First-principles data

According to DFT (PBEsol), TaNbAsP (space group Imm2) (+4.5% shear strain between [001] and [010]) (remark: doubtful) has a density of states within about 0.2 eV of the Fermi level of 0.129 states/eV per atom.

According to r2SCAN+D3(BJ), K2NaCl3 (space group P-3m1) (-1.2% biaxial strain in the (0001) plane) has a volume of 27 Å³ per atom.

At the DFT (PBE) level, fluorite-type Al2Cu (space group Fm-3m) shows a bulk modulus of 98 GPa. In the lab, Al2Cu (I4/mcm) shows a bulk modulus of 117 GPa (powder, equation of state fit).

At the DFT (r2SCAN) level, a two-dimensional crystal of W3S5Te (+1.5% biaxial strain in its plane) (remark: doubtful) shows an electron affinity of 3.6 eV.